Calculated properties

[r2SCAN meta-GGA] NbScB₄ (Immm): electron-phonon resistivity at 300 K = 8.0 uOhm cm
[r²SCAN with the gap of HSE06, with independent particles] ordered AgCdGaTe₁.₅Se₁.₅ (C2): film k at 248 nm = 1.60, optical constant n of the film at a wavelength of 248 nm = 2.75
[r²SCAN+rVV10] ZnAg₂SiTe₄ (I4̄): net magnetic moment μ = 0.00 Bohr magnetons per atom
[r2SCAN meta-GGA] Zn₅As₂S₁₀ (C222): G = 23 GPa, modulus of elasticity = 58 GPa
[HSE06 hybrid DFT] GaSe (R3̄m): calculated direct band gap = 2.61 eV, density = 3.54 g cm⁻³; vs lab value: GaSe (hexagonal, P63/mmc): density 5.03 g/cm³; GaSe (ε, P-6m2): smallest direct gap 2.13 eV (single crystal, 4.2 K, magneto-optical absorption)
[HSE06 hybrid DFT] Cu8GeTeS5 (Pmn21): calculated bandgap energy = 1.52 eV
[r2SCAN meta-GGA] SrLiAsO₄ (P6₃), (112̄0) slab: surface energy σ = 0.82 J m-2
[r2SCAN meta-GGA] RuMoB₄ (Pmmn), (012) slab: WF = 4.87 eV
[r2SCAN meta-GGA] Sc₄As₃Se (Pm3̄m): density = 4.92 g cm⁻³, formation energy with respect to competing phases = 8 meV atom⁻¹, cohesive energy E_c = 5.10 eV per atom, electronic DOS g(E_F) = 0.24 per eV per atom
[time-dependent r²SCAN] Ir₂W₅B₁₄ (P2₁/m): main EELS peak energy (TDDFT) = 26.3 eV
[r2SCAN meta-GGA] MoRe3C2 (P-6m2): formation enthalpy = -0.09 eV per atom
[r²SCAN+rVV10] PdBaP₂O₇ (C2/m): density = 4.32 g cm⁻³, formation energy with respect to competing phases = 33 meV atom⁻¹, cohesive energy E_c = 5.44 eV per atom
[HSE06, on the structure from r²SCAN+U, of the electrons alone, at long wavelengths] TiCu₂Gd₂La₂O₁₀ (P2₁/c): real part of the refractive index = 2.210, birefringence magnitude = 0.147
[r²SCAN+rVV10] ZrSeS (P3m1): calculated bandgap energy = 0.91 eV; vs lab value: ZrSeS (alloy, P-3m1): band gap 1.32 eV (optical absorption)
[r2SCAN meta-GGA] K₂Sb (R3̄m), no spin: calculated direct band gap = 0.40 eV
[r2SCAN meta-GGA] CuBS₂ (Cc): formation enthalpy = -0.38 eV per atom